DFT results

crystal	space group	case	lab value	theory	calculated E$_g$ [eV]
MgAl$_2$S$_4$	I$\bar{4}$, No. 82	-	MgAl2S4 (Pnma): optical gap 4.33 eV (at 13 K, by optical absorption, on a single crystal)	GW (G0W0 from r2SCAN)	5.35
MgInGaTe$_4$	I$\bar{4}$, No. 82	start: r²SCAN	-	GW (G0W0 from r2SCAN)	2.64